ZnSn4MgO6, neutral tin vacancy (site 1 of 4) in a sheet, 36 atoms per supercell
functional: PBEsol
remark: doubtful
IP: 4.98 eV

(100)-oriented ordered AlP0.4Sb0.6 surface (space group Imm2, No. 44), 4.2 Å thick
functional: LDA
IP: 5.49 eV

scandium oxychloride (ScOCl) (space group Pmmn, No. 59), nanosheet, 3-layer stack
functional: HISS
IP: 9.94 eV

(010)-oriented ordered GeSe0.5Te0.5 surface (space group Cm, No. 8), 10.1 Å thick
functional: LAK
IP: 4.89 eV

(010)-oriented Sn2Ge3Se4Te surface (space group Cm, No. 8), 8.2 Å thick
functional: r2SCAN
IP: 4.79 eV

iridium(III) sulfide (Ir2S3) (space group Pbcn, No. 60), (010) slab, 12.0 Å thick
functional: N12-SX
IP: 5.68 eV

(11-20)-oriented FeNaO6I surface (space group P312, No. 149), 5.0 Å thick
functional: r2SCAN+rVV10
IP: 6.90 eV

(11-20)-oriented Sr2AsCl surface (space group R-3m, No. 166), 4.5 Å thick
functional: r2SCAN
IP: 3.62 eV

(010)-oriented SnAg2RaSe4 surface (space group I222, No. 23), 11.3 Å thick
functional: r2SCAN
IP: 5.38 eV

InSb2S4F, sheet
functional: r2SCAN
IP: 6.17 eV

(100)-oriented Zn3Cd2S2Se3 surface (space group Imm2, No. 44), 4.0 Å thick
functional: HSE06
IP: 6.23 eV

TiHf3S2Se6 (space group C2, No. 5), nanosheet, 1 ML
functional: HSE06+D3
IP: 6.09 eV

mercury selenide (HgSe), nanosheet
functional: r2SCAN+rVV10
IP: 5.32 eV

(11-20)-oriented ordered Hg0.25Zn0.75S surface (space group P3m1, No. 156), 5.8 Å thick
functional: HISS
IP: 7.03 eV

ZrS2 (space group Fd-3m), (001) surface, 10.3 Å film
functional: LDA
IP: 6.10 eV
expt.: ZrS2 (P-3m1): ionisation energy 6.9 eV (single crystal, (001) face, photoemission threshold)

SbAsTe3 (space group Pnma, No. 62), nanosheet, 2-layer stack
functional: PBEsol+D3
IP: 4.61 eV